DFT-r2SCAN gives Sc2TiN3 (I4/mmm) a volume per atom of 10.7 A^3/atom.
DFT-r2SCAN gives KAsO2 (Cc) a volume per atom of 17.8 A^3/atom. Measurements on KAsO2 (Pbcm) find a volume of 18.03 Å³/atom (diffraction).
DFT-r2SCAN predicts that aluminate sodalite Ca4Al6O12S has a volume per atom of 16.0 A^3/atom.
DFT-r2SCAN gives Cu2B2SeS3 (C2) a volume per atom of 14.7 A^3/atom.
DFT-r2SCAN gives ScTi4N5 (R-3m) a volume per atom of 9.8 A^3/atom.
DFT-r2SCAN predicts that Cu2BeGeS4 (I-4) has a volume per atom of 17.1 A^3/atom.
r2SCAN+U predicts that ErCrO3 (Pnma) has a volume per atom of 10.7 A^3/atom. Experimentally, ErCrO3 (Pnma) has a volume of 10.83 Å³/atom (diffraction).
vdW-DF-cx predicts that Al2Sb2Te5 (P-3m1) has a volume per atom of 28.3 A^3/atom.
r2SCAN+U gives Ba3Cr2MoO9 (P63/mmc) a volume per atom of 13.1 A^3/atom.
DFT-r2SCAN predicts that Sr3Ni2Cu4P6 (I4/mmm) has a volume per atom of 17.0 A^3/atom.
r2SCAN+rVV10 gives Ba2MgH6 (P-3m1) a volume per atom of 13.9 A^3/atom.
r2SCAN+rVV10 predicts that silicon diselenide (SiSe2) (P21/c) has a volume per atom of 27.1 A^3/atom. As measured, SiSe2 (Ibam) has a volume of 28.28 Å³/atom (diffraction).